SnGeSe2 (Pmn21), -0.8% biaxial strain in the (010) plane by SCAN → hole conductivity effective mass (directional harmonic mean) 0.212 m_e
Mg2TiSnO6 (R3), (10-10) plane strained biaxially by -1.2% by PET-MAD-S 1.6 (machine-learned potential) → energy difference ΔE with respect to the unstrained lattice 2.893 meV/atom, average in-plane stress (tensile positive) -3.629 GPa
Cs2SnBr3I3 (Fmm2), (100) plane strained biaxially by -2.4% by DFT (PBE) → computed smallest valence-to-conduction band gap at the same k-point 0.583 eV [experimental value: unstrained Cs2SnBr3I3 (cubic, Fm-3m): band gap 1.43 eV]
CaHfRu4Ge4 (C2/m) by DFT (PBEsol) → computed E_gap 0.00 eV
TiCrSe2 (P-3m1) by PET-OMat-S (machine-learned potential) → ΔE_f -0.68 eV/atom
C15 NbCr2 (Fd-3m), +1% biaxial strain in the (111) plane by LDA (VWN) → electronic DOS in a window of about ±0.2 eV centered on the Fermi energy 1.135 states/eV per atom
Sr2ZrRuO6 (P4/mmm) by DFT (PBEsol) (remark: not the ground state) → volume 13.0 Å³ per atom
LuAl3O6 (R3) by DFT (PBEsol) → static ε_r 12.5
ZrPtS2Se2 (P2/m) by PBE+D3(BJ) (remark: without LO-TO splitting) → highest-frequency Γ mode without LO–TO splitting 310 1/cm
ordered In0.5Al0.5Sb (P-4m2), [100] axis strained by +1%, remaining dimensions unchanged by PBE+D3(BJ) → electron effective mass m* 0.03 m_e
W2V3C5 (I-4m2) by DFT-LDA → ΔE_f 0.27 eV/atom
BiAl3O6 (R3) by BLYP → electron effective mass m* 0.67 m_e
WS2, isolated sheet by DFT (PBE) → computed smallest valence-to-conduction band gap at the same k-point 1.957 eV
K2PbNiAs2 (Cmce) by DFT (PBE) → highest spin moment of any atom 0.000 μ_B
wurtzite AlP, at 1.5 GPa by GFN1-xTB (tight binding) → volume 21.1 Å³ per atom
AlN (F-43m), +2% biaxial strain in the (111) plane, other dimensions held by WC → electron effective mass m* 0.36 m_e
TaWNi6 (P-6m2) by PET-OMat-S (machine-learned potential) → lowest optical phonon frequency at Γ (imaginary shown as negative) 94.81 1/cm
Mg2SnSiN4 (Ama2) by DFT (PBEsol) → mass density 4.267 g/cm^3, mean nearest-neighbour (NN) spacing 1.868 Å, lattice parameter along the a axis 6.664 Å, lattice parameter b 6.683 Å, cell length c 8.788 Å
TaRuO4 (Cmmm) by DFT (PBEsol) → total magnetic moment per atom 0.07 μ_B/atom
Ga2InN3 (R3) by HSE06 hybrid DFT → computed smallest valence-to-conduction band gap at the same k-point 1.982 eV
B2 TiRu (Pm-3m) by DFT (PBEsol) → volume 14.1 Å³ per atom [experimental value: volume 14.47 Å³/atom (diffraction)]
W3MoS4Se4 (Cm) by PBE+D3(BJ) → computed smallest valence-to-conduction band gap at the same k-point 1.326 eV
ordered Mg0.75Cd0.25O (Pm-3m) by PET-OMat-S (machine-learned potential) → volume 11.0 Å³ per atom
Mn2NiSn (Ama2) by DFT (PBEsol) → total magnetic moment per atom 1.19 μ_B/atom [experimental value: Mn2NiSn (alloy, Fm-3m): saturation moment per atom 0.7 μB (3 K, SQUID M(H) extrapolated from 7 T to zero field)]